First-principles data

Formula, Symmetry, Case, Method, Remark, Result, experiment
tetragonal HfPt2Cu, I4/mmm, -, vdW-DF3-opt2, -, calculated energy band gap 0.00 eV, -
cubic Ba2SnPbO6, Fm-3m, -, LDA, -, cell volume per atom 14.7 Å³ per atom, -
rhombohedral TaV5C3, R3, in the unit cell of TaNb5C3, WC, -, density of states within about 0.2 eV of the Fermi energy 0.952 states/eV per atom, -
tetragonal GaAl4As4Bi, I-4m2, -, PBEsol, doubtful, orientationally averaged effective hole mass (harmonic average) 0.308 m0, -
BaAsH, P21/m, -, PBEsol+SOC, doubtful: the gap is so narrow that the bands may be inverted, electron effective mass 0.40 m0, -
Sr2ZnCuO4, Amm2, -, PBEsol, -, cell volume per atom 13.4 Å³ per atom, -
tetragonal NaGaPbO4, I-4, -, r2SCAN, -, ΔHf -1.49 eV atom⁻¹, -
hexagonal NbWSe2Te2, P-6m2, -, r²SCAN+rVV10, -, a-axis lattice constant 3.454 Å; lattice parameter c 13.83 Å; density ρ 8.018 g/cm3; average distance from each atom to its closest neighbor 2.669 Å, -
cubic PdAg, Pm-3m, -, OFR2, -, cell volume per atom 15.7 Å³ per atom, -
triclinic Co4Sb3AsS4, P1, -, HSE06, -, ΔHf -0.38 eV atom⁻¹, -
Cu2CdSiSeTe3, Cm, -, r2SCAN, -, min. optical phonon freq. at Γ (imag. as negative) 45.25 cm⁻¹, -
trigonal Hf2TiSe3Te3, P3m1, -, r²SCAN+D3(BJ), -, a-axis lattice constant 3.788 Å; lattice parameter c 19.47 Å; density ρ 7.034 g/cm3; average distance from each atom to its closest neighbor 2.722 Å; minimum first-shell distance around Hf 2.650 Å; maximum first-shell bond length around hafnium 2.872 Å, -
cubic ordered Mg0.75Zn0.25O, Pm-3m, "ε = -4.5% along [111], all other strain components zero", PBEsol, -, strain energy 21.84 meV per atom; uniaxial normal stress (compression negative) -15.99 GPa, -
rock-salt InN, Fm-3m, -1% uniaxial strain along [111], GFN1-xTB (tight binding), without LO-TO splitting, maximum zone-center phonon frequency (no LO-TO splitting) 259 cm⁻¹, "InN (F-43m): highest zone-centre phonon = 457 cm⁻¹ (film, Raman scattering)"
zinc-blende HgSe, -, under biaxial strain of -1% in the (110) plane, HSE06, -, calculated energy band gap 0.00 eV, unstrained HgSe (F-43m): band gap = 0.0 eV (zero-gap material)
tetragonal WNi3Ga2, P4/mmm, -, PBEsol, -, cell volume per atom 12.2 Å³ per atom, -